First-principles data

[DFT (r2SCAN)] NaGaCl3Br (space group Cc): average volume per atom = 30.0 Å3/atom
[PET-MAD-S 1.6 (machine-learned potential)] Sr2BiSbO6 (space group R-3), pressure: 4 GPa: average volume per atom = 14.4 Å3/atom
[rVV10] C8H7BrO2 (space group P-1): average volume per atom = 10.4 Å3/atom; vs expt.: volume 10.70 Å³/atom (173 K, diffraction)
[hybrid DFT (HSE06)] beta-Li3TaO4 (space group C2/c), uniaxial strain ∥ [001]: -1%: average volume per atom = 9.3 Å3/atom; vs expt.: unstrained Li3TaO4 (C2/c): volume 9.39 Å³/atom (diffraction)
[DFT-PBEsol] Zr2VFe3 (space group R-3m), spins up-up-down: average volume per atom = 13.9 Å3/atom
[SevenNet-0 (machine-learned potential)] ZrNi2Ge (space group P6_3/mmc), +1.6% (0001) biaxial strain: average volume per atom = 14.8 Å3/atom
[DFT-PBEsol] K2TeAt6 (space group I4/m): average volume per atom = 43.1 Å3/atom
[PET-OMat-S (machine-learned potential)] Nd2FeCoO6 (space group P4/mmm): average volume per atom = 11.4 Å3/atom